DFT results

- InNbO3, neutral In-on-Nb antisite defect in a sheet, 30-atom supercell: DFT (r2SCAN) (remark: doubtful: differences from other cells or methods may come from unequal k-meshes, smearings or other settings) largest atomic spin magnetic moment 0.112 Bohr magnetons
- MnSbS2Cl (space group Pnma): hybrid DFT (HSE06) (remark: not the ground state) largest atomic spin magnetic moment 4.567 Bohr magnetons
- GdBiO4(001) surface (space group P2_1/c), film 11.6 angstroms in thickness: hybrid DFT (HSE06) largest atomic spin magnetic moment 6.923 Bohr magnetons
- hexagonal delafossite ScCuO2, substitutional Nb impurity at the Cu site, 1-in-8 replacement: DFT-PBEsol (remark: doubtful: differences from other cells or methods may come from unequal k-meshes, smearings or other settings) largest atomic spin magnetic moment 0.751 Bohr magnetons
- CrNiF6 (space group R-3): DFT-PBEsol largest atomic spin magnetic moment 1.770 Bohr magnetons
- KTaO3 (space group C2/m), neutral Li interstitial, 30-atom supercell: DFT (r2SCAN) (remark: doubtful: differences from other cells or methods may come from unequal k-meshes, smearings or other settings) largest atomic spin magnetic moment 0.278 Bohr magnetons
- Gd2Ti2O7 pyrochlore: PBEsol+SOC (remark: doubtful) largest atomic spin magnetic moment 6.730 Bohr magnetons, largest magnitude of the atomic orbital moment μ_L 0.017 Bohr magnetons [observed: ordered moment = 1.9 μB (pyrochlore, for Gd, 0.25 K, less ordered Gd sublattice (1/4 of sites), 4-k model, neutron diffraction)]
- InMnF3(100) surface (space group C2/m), film 16.2 angstroms in thickness: r2SCAN+rVV10 (remark: not the ground state) largest atomic spin magnetic moment 4.363 Bohr magnetons
- orthorhombic BiFeO3(100) surface, film 5.5 angstroms in thickness: hybrid DFT (HSE06) (remark: not the ground state; doubtful: the result may have an error that comes from the set-up or the analysis) largest atomic spin magnetic moment 3.992 Bohr magnetons
- Ag2MnCr2S6 (space group C2/m): DFT (LDA) largest atomic spin magnetic moment 3.086 Bohr magnetons
- UCuPO (space group P4/nmm): hybrid DFT (HSE06) largest atomic spin magnetic moment 1.694 Bohr magnetons [observed: ordered moment = 2.42 μB (for U, 2 K, neutron powder diffraction)]
- Nb3ReSe8, neutral Se vacancy (site 2 of 4) in a sheet, 36-atom supercell: DFT (r2SCAN) (remark: doubtful: the cells may be in different spin or electronic states, so their differences needn't come from the stated change) largest atomic spin magnetic moment 0.003 Bohr magnetons
- RbGdO2(11-20) surface (space group R-3m), film 5.3 angstroms in thickness: DFT (LDA) largest atomic spin magnetic moment 6.822 Bohr magnetons
- KFeCl3 (space group C2/m): M06-SX largest atomic spin magnetic moment 3.600 Bohr magnetons [observed: KFeCl3 (Pnma): ordered moment = 4.1 μB (for Fe, 4.2 K, neutron powder diffraction)]
- NaLa2FeO6 (space group R-3): r2SCAN+rVV10 largest atomic spin magnetic moment 2.476 Bohr magnetons
- TbH2O2Cl (space group P21/m), (010) surface, 3.6 Å film: HSE03 (remark: not the ground state) largest atomic spin magnetic moment 5.885 Bohr magnetons